Computed values

When rhombohedral ScYO2 (R-3m) (using the LaYO2 cell parameters) is calculated with r2SCAN (remark: without LO-TO splitting), the top optical phonon is 473 cm⁻¹. When tetragonal SnBiO2Br (I4mm) is calculated with r²SCAN+rVV10 (remark: without LO-TO splitting), the top optical phonon is 436 cm⁻¹. We ran PBEsol on tetragonal Sr2Cr3As2O2 (I-4m2) (-3% biaxial strain parallel to (001)) (remark: without LO-TO splitting) and found that its top optical phonon is 610 cm⁻¹. We ran r2SCAN on Ag2SrSnCl6 (R3) (remark: without LO-TO splitting) and found that its top optical phonon is 219 cm⁻¹. We ran rVV10 on monoclinic cadmium metastannate (CdSnO3) (C2/m) (remark: without LO-TO splitting) and found that its top optical phonon is 627 cm⁻¹. We ran PBEsol on hexagonal RbZnP (P63/mmc) (using the KZnP cell parameters) (remark: without LO-TO splitting) and found that its top optical phonon is 334 cm⁻¹. We ran PBEsol on tetragonal YRu2GeSi (I4mm) (+3% biaxial strain parallel to (001)) (remark: without LO-TO splitting) and found that its top optical phonon is 375 cm⁻¹. We ran HSE06 on trigonal ZrCo2P2 (P-3m1) (remark: without LO-TO splitting) and found that its top optical phonon is 422 cm⁻¹. We ran SG4 on PbSn5S6 (C2/m) (remark: without LO-TO splitting) and found that its top optical phonon is 227 cm⁻¹. When chalcopyrite silver indium ditelluride is calculated with PBEsol (remark: without LO-TO splitting), the top optical phonon is 165 cm⁻¹. As measured, it has a highest zone-centre phonon of 168 cm⁻¹ (far-infrared reflectivity). When La4NiPt3Si4 (C2) (at 1 GPa) is calculated with PBEsol (remark: without LO-TO splitting), the top optical phonon is 348 cm⁻¹. We ran PBEsol on orthorhombic Zr2TaRu6Zn3 (Cmmm) (remark: without LO-TO splitting) and found that its top optical phonon is 238 cm⁻¹. We ran HSE06 on tetragonal SrRuIrGa2 (I-4m2) (remark: without LO-TO splitting) and found that its top optical phonon is 263 cm⁻¹. We ran PBEsol on YCu4Ag (F-43m) (on the lattice of YPd4Ag) (remark: without LO-TO splitting) and found that its top optical phonon is 190 cm⁻¹. We ran HSE06 on monoclinic Pb2Zn2S3Te (Pm) (using the Pb2Cd2S3Te cell parameters) (remark: without LO-TO splitting) and found that its top optical phonon is 277 cm⁻¹. When cubic TiPdCuIn (F-43m) is calculated with r2SCAN (remark: without LO-TO splitting), the top optical phonon is 203 cm⁻¹.